First-principles data

PBEsol predicts that a nanosheet of VSnSe4 has a unit cell dimension a of 3.479 angstrom, a b-axis length of 6.566 angstrom, a mean nearest-neighbour distance of 2.525 angstrom, a distance between the outermost atomic planes of 3.120 angstrom, a shortest Se–X distance (X in the first shell) of 2.474 angstrom and a longest Se bond length in the first coordination shell of 2.717 angstrom. r2SCAN gives CsTlCl3 in Fm-3m (uniaxial strain ε = +2% along [111]) a unit cell dimension a of 11.19 angstrom, a volumetric mass density of 4.212 g/cc, a mean nearest-neighbour distance of 2.906 angstrom, a shortest Cl–X distance (X in the first shell) of 2.608 angstrom, a longest Cl bond length in the first coordination shell of 2.608 angstrom and a mean transverse strain ε_trans of -0.827 %. LDA gives NbNiSi in F-43m (at 3 GPa) a unit cell dimension a of 5.541 angstrom, a volumetric mass density of 7.015 g/cc, a mean nearest-neighbour distance of 2.399 angstrom, a shortest Nb–X distance (X in the first shell) of 2.399 angstrom, a longest Nb bond length in the first coordination shell of 2.399 angstrom and a ΔV/V0 of -1.438 %. PBEsol gives Ba2HfTe4 in I4/mmm ((001) in-plane biaxial strain of +1.6%) a unit cell dimension a of 5.578 angstrom, a lattice constant c of 17.08 angstrom, a volumetric mass density of 6.020 g/cc, a mean nearest-neighbour distance of 2.967 angstrom, a shortest Te–X distance (X in the first shell) of 2.789 angstrom and a longest Te bond length in the first coordination shell of 2.862 angstrom. r2SCAN gives Ga2InBAs4 in Pm (+1.2% biaxial strain in the (001) plane) a unit cell dimension a of 6.601 angstrom, a b-axis length of 3.947 angstrom, a lattice constant c of 6.769 angstrom, a volumetric mass density of 5.318 g/cc, a mean nearest-neighbour distance of 2.313 angstrom and a shortest B–X distance (X in the first shell) of 2.104 angstrom. r2SCAN gives Sn2GeSeTe2 in P3m1 a unit cell dimension a of 4.301 angstrom, a lattice constant c of 11.10 angstrom, a volumetric mass density of 6.015 g/cc and a mean nearest-neighbour distance of 2.909 angstrom. PBE+D3(BJ) predicts that VPtS2Se2 in P-3m1 ((0001) in-plane biaxial strain of -0.8%) has a unit cell dimension a of 3.486 angstrom, a lattice constant c of 21.25 angstrom, a volumetric mass density of 6.951 g/cc, a mean nearest-neighbour distance of 2.434 angstrom, a shortest V–X distance (X in the first shell) of 2.406 angstrom and a longest V bond length in the first coordination shell of 2.508 angstrom. PBEsol gives PbTi2SnO6 in P4/mmm (pressurized to 9 GPa) a unit cell dimension a of 3.852 angstrom, a lattice constant c of 7.703 angstrom, a volumetric mass density of 7.521 g/cc, a mean nearest-neighbour distance of 2.082 angstrom, a shortest Sn–X distance (X in the first shell) of 2.709 angstrom and a longest Sn bond length in the first coordination shell of 2.724 angstrom. PBE+D3(BJ) gives Mo3ReS7Te in Cm a unit cell dimension a of 25.44 angstrom, a b-axis length of 3.155 angstrom, a lattice constant c of 5.495 angstrom, a volumetric mass density of 6.369 g/cc, a mean nearest-neighbour distance of 2.420 angstrom and a lattice parameter β (conventional cell) of 102.4 °. PBE+D3(BJ) predicts that β-TiBr3 in P6_3/mcm ((0001) in-plane biaxial strain of +1.2%) has a unit cell dimension a of 6.632 angstrom, a lattice constant c of 5.884 angstrom, a volumetric mass density of 4.262 g/cc, a mean nearest-neighbour distance of 2.561 angstrom, a shortest Ti–X distance (X in the first shell) of 2.561 angstrom and a longest Ti bond length in the first coordination shell of 2.561 angstrom. Measurements on unstrained TiBr3 (P63/mcm) find a = 6.595, c = 6.095 Å (powder). Measurements on unstrained TiBr3 (phase not stated) find a density of 4.24 g/cm³ (293 K, pycnometry). PBE+D3(BJ) gives In2Ga2S3Se in P3m1 ((0001) in-plane biaxial strain of +1%) a unit cell dimension a of 3.803 angstrom, a lattice constant c of 15.90 angstrom, a volumetric mass density of 4.538 g/cc, a mean nearest-neighbour distance of 2.485 angstrom, a shortest Ga–X distance (X in the first shell) of 2.405 angstrom and a longest Ga bond length in the first coordination shell of 2.456 angstrom. r2SCAN predicts that NaBiS2 in P4/mmm (pressurized to 3 GPa) has a unit cell dimension a of 3.997 angstrom, a lattice constant c of 5.460 angstrom, a volumetric mass density of 5.636 g/cc, a mean nearest-neighbour distance of 2.730 angstrom, a shortest Na–X distance (X in the first shell) of 2.730 angstrom and a longest Na bond length in the first coordination shell of 2.826 angstrom. PBEsol predicts that PdNi2 in P6_3/mmc has a unit cell dimension a of 4.129 angstrom, a lattice constant c of 4.937 angstrom, a volumetric mass density of 10.20 g/cc and a mean nearest-neighbour distance of 2.412 angstrom. r2SCAN predicts that Sc2In3AlN6 in Pm (+1% uniaxial strain along [100]) has a unit cell dimension a of 5.575 angstrom, a b-axis length of 3.198 angstrom, a lattice constant c of 7.833 angstrom, a volumetric mass density of 6.484 g/cc, a mean nearest-neighbour distance of 2.221 angstrom and a shortest N–X distance (X in the first shell) of 2.143 angstrom. PBE+D3(BJ) gives TiF2Br2 in Cmmm ((010) in-plane biaxial strain of -2%) a unit cell dimension a of 3.832 angstrom, a b-axis length of 16.09 angstrom, a lattice constant c of 3.827 angstrom, a volumetric mass density of 3.458 g/cc, a mean nearest-neighbour distance of 2.114 angstrom and a shortest Br–X distance (X in the first shell) of 2.412 angstrom. r2SCAN predicts that TaNb3N4 in C2/m has a unit cell dimension a of 10.32 angstrom, a b-axis length of 3.096 angstrom, a lattice constant c of 5.477 angstrom, a volumetric mass density of 9.915 g/cc, a mean nearest-neighbour distance of 2.153 angstrom and a lattice parameter β (conventional cell) of 99.33 °. PBEsol predicts that Ti10CuSn6 in P-31m has a unit cell dimension a of 8.051 angstrom, a lattice constant c of 5.451 angstrom, a volumetric mass density of 6.807 g/cc, a mean nearest-neighbour distance of 2.654 angstrom, a shortest Sn–X distance (X in the first shell) of 2.748 angstrom and a longest Sn bond length in the first coordination shell of 3.381 angstrom. LDA gives Li2O in Pn-3m (pressurized to 2 GPa) a unit cell dimension a of 4.026 angstrom, a volumetric mass density of 1.520 g/cc, a mean nearest-neighbour distance of 1.743 angstrom and an average Li-site bond length (2 nearest neighbors) of 1.743 angstrom. In the lab, Li2O (Fm-3m) at ambient pressure shows a density of 2.013 g/cm³ (given as specific gravity). PBE+D3(BJ) predicts that ZrPtS2Se2 in C2/m ((100) in-plane biaxial strain of +1%) has a unit cell dimension a of 12.18 angstrom, a b-axis length of 3.718 angstrom, a lattice constant c of 6.004 angstrom, a volumetric mass density of 6.671 g/cc, a mean nearest-neighbour distance of 2.495 angstrom and a shortest Se–X distance (X in the first shell) of 2.562 angstrom. PBE gives Pt5NiSn5 in P21/m a unit cell dimension a of 6.457 angstrom, a b-axis length of 4.081 angstrom, a lattice constant c of 16.63 angstrom and a lattice parameter β (conventional cell) of 91.60 °. PBE gives MgCd3Se4 in Amm2 (uniaxial strain ε = -3% along [100]) a unit cell dimension a of 4.225 angstrom, a b-axis length of 8.697 angstrom, a lattice constant c of 12.54 angstrom, a volumetric mass density of 4.884 g/cc, a mean nearest-neighbour distance of 2.636 angstrom and a shortest Cd–X distance (X in the first shell) of 2.662 angstrom. PBEsol predicts that In2GaAlN4 in P3m1 (P3m1 site ordering, fraction of unlike pairs = 40%) has a unit cell dimension a of 3.331 angstrom, a lattice constant c of 10.95 angstrom, a volumetric mass density of 6.036 g/cc and a mean nearest-neighbour distance of 1.973 angstrom. PBEsol gives L10 CoPt (pressurized to 3 GPa) a unit cell dimension a of 2.648 angstrom, a lattice constant c of 3.640 angstrom, a volumetric mass density of 16.52 g/cc, a mean nearest-neighbour distance of 2.611 angstrom, a shortest Pt–X distance (X in the first shell) of 2.611 angstrom and a longest Pt bond length in the first coordination shell of 2.648 angstrom. When CoPt (P4/mmm) at ambient pressure is measured, a = 2.691, c = 3.684 Å (diffraction). When CoPt (phase not stated) at ambient pressure is measured, the density is 15.7 g/cm³ (X-ray density). PBEsol gives orthorhombic CaCl2 in Pnnm a unit cell dimension a of 6.188 angstrom, a b-axis length of 6.417 angstrom, a lattice constant c of 4.127 angstrom, a volumetric mass density of 2.249 g/cc and a mean nearest-neighbour distance of 2.719 angstrom. Experiment gives it a = 6.24, c = 4.2 Å (on the paper's own axes) and a density of 2.15 g/cm³ (given as specific gravity). PBE predicts that Hf2Ti3O10 in R-3m (at 15 GPa) has a unit cell dimension a of 3.455 angstrom, a lattice constant c of 41.22 angstrom, a volumetric mass density of 7.720 g/cc, a mean nearest-neighbour distance of 2.043 angstrom, a shortest Ti–X distance (X in the first shell) of 1.976 angstrom and a longest Ti bond length in the first coordination shell of 2.092 angstrom. PBE predicts that Tb2Mn11Fe6 in R-3m has a unit cell dimension a of 8.195 angstrom and a lattice constant c of 12.47 angstrom. PBE gives TiSnPt2S8 in C2/m a unit cell dimension a of 11.87 angstrom, a b-axis length of 7.211 angstrom, a lattice constant c of 7.235 angstrom, a volumetric mass density of 5.210 g/cc, a mean nearest-neighbour distance of 2.428 angstrom and a lattice parameter β (conventional cell) of 123.2 °. PBEsol predicts that VNbO4 in Cmmm has a unit cell dimension a of 6.568 angstrom, a b-axis length of 6.659 angstrom, a lattice constant c of 2.955 angstrom, a volumetric mass density of 5.340 g/cc and a mean nearest-neighbour distance of 1.972 angstrom. r2SCAN gives RuPt in P-6m2 (-3% biaxial strain in the (11-20) plane) a unit cell dimension a of 2.723 angstrom, a lattice constant c of 4.273 angstrom, a volumetric mass density of 17.32 g/cc, a mean nearest-neighbour distance of 2.664 angstrom, a shortest Pt–X distance (X in the first shell) of 2.664 angstrom and a longest Pt bond length in the first coordination shell of 2.872 angstrom. PBE+D3(BJ) gives W3VS7Se in P3m1 ((0001) in-plane biaxial strain of -2.4%) a unit cell dimension a of 3.091 angstrom, a lattice constant c of 24.26 angstrom, a volumetric mass density of 7.493 g/cc, a mean nearest-neighbour distance of 2.386 angstrom, a shortest S–X distance (X in the first shell) of 2.325 angstrom and a longest S bond length in the first coordination shell of 2.395 angstrom. PBE predicts that Mo3CoBC2 in Cmcm has a unit cell dimension a of 3.081 angstrom, a b-axis length of 8.475 angstrom and a lattice constant c of 10.73 angstrom. PBEsol gives ScAg4 in I4/m a unit cell dimension a of 6.524 angstrom, a lattice constant c of 4.035 angstrom, a volumetric mass density of 9.212 g/cc, a mean nearest-neighbour distance of 2.881 angstrom, a shortest Sc–X distance (X in the first shell) of 2.888 angstrom and a longest Sc bond length in the first coordination shell of 2.919 angstrom. In the lab, ScAg4 (I4/m) shows a = 6.574, c = 4.069 Å (MoNi4 type (D1a), powder).